Calculated properties

| crystal | space group | system | method | result | lab value |
|---|---|---|---|---|---|
| orthorhombic FeGaGe | Fddd, No. 70 | u: 7.1, j: 0.4, double counting: fixed, bands: r2scan, kelvin: 600 | r2SCAN+DMFT at 600 K with U = 7.1 eV, J = 0.4 eV and a fixed double counting | magnetic-ion contribution to the states at the poorer edge of the DMFT gap (0 if there is no gap or a wide band sets it) 0.00 % | - |
| monoclinic Na3YCl6 | P21/c | - | HSE06 | calculated energy gap 6.68 eV | - |
| tetragonal Sc3MgCo2 | P4/mmm, No. 123 | - | r2SCAN | max. atomic moment 1.32 μ_B; magnetisation μ_0M 0.11 T; absolute spin polarisation at the Fermi level 86 %; energy gain of the FM state over the most stable alternative spin configuration 12 meV per magnetic atom | - |
| tetragonal Cd2MnTe3 | I-4m2, No. 119 | - | r2SCAN+rVV10 | modulus of elasticity in shear 13 GPa; elastic modulus (E) 35 GPa | - |
| orthorhombic Ca2NiAlO5 | Ima2, No. 46 | (011) surface plane | r2SCAN | γ_surf 1.52 J/m2 | - |
| hexagonal Mg2In | P-62m, No. 189 | - | r2SCAN | volume per atom 22.6 A^3/atom | - |
| orthorhombic MgTe2O5 | Pbcn, No. 60 | - | r2SCAN+rVV10 | E_f -1.66 eV/atom | - |
| orthorhombic Ti2NbB4 | Immm, No. 71 | - | r2SCAN+DMFT at 600 K with a fixed double counting, paramagnetic | PM-state E_gap (DMFT) 0.0 eV; DFT+DMFT mass enhancement factor 1.11; DMFT-calculated electronic heat capacity coefficient per f.u. 5.2 mJ/(mol K²); largest equal-time local moment ⟨m_z²⟩^(1/2) from dynamical mean-field theory (DMFT) 1.67 μ_B; largest long-lived local moment of the paramagnet along a single axis from dynamical mean-field theory 0.07 μ_B | - |
| pyrite-type magnesium ditelluride | Pa-3, No. 205 | - | r2SCAN+rVV10 | modulus of elasticity in shear 26 GPa; elastic modulus (E) 66 GPa | - |
| tetragonal Pt2CuAl | P4/mmm, No. 123 | - | r2SCAN | volume per atom 13.8 A^3/atom | - |
| monoclinic LaOsSi2 | P21/m, No. 11 | - | r2SCAN, at 300 K with vibrations | r2SCAN volume at room temperature including vibrational effects 19.47 A^3/atom | - |
| monoclinic Li4Ni3Co(PO4)4 | Pm, No. 6 | - | PET-OMat corrected by r2SCAN+U, by classical dynamics | average coefficient of linear thermal expansion between 300 K and 1200 K from MD simulations using a DFT-corrected machine-learning potential 17.7 ppm/°C | - |
| hexagonal YInO3 (yttrium indium oxide) | P63cm, No. 185 | - | r2SCAN | compression modulus 158 GPa | - |
| stoiberite (Cu5V2O10) | - | - | r2SCAN+U+rVV10 | volume per atom 11.3 A^3/atom | volume = 11.50 Å³/atom (diffraction) |
| tetragonal Sc4PdZn3 | P4/mmm, No. 123 | - | derived from VASP (r2SCAN) and from the RPA on formation and cohesion (on r2SCAN's orbitals) | absolute difference between the RPA and DFT formation energies 0.028 eV/atom | - |
| BaTcO3 | Pm-3m | - | r2SCAN | density ρ 7.17 g/cm3; energy above the lowest-energy combination of other phases -70 meV atom⁻¹; atomisation energy per atom 5.78 eV/atom | - |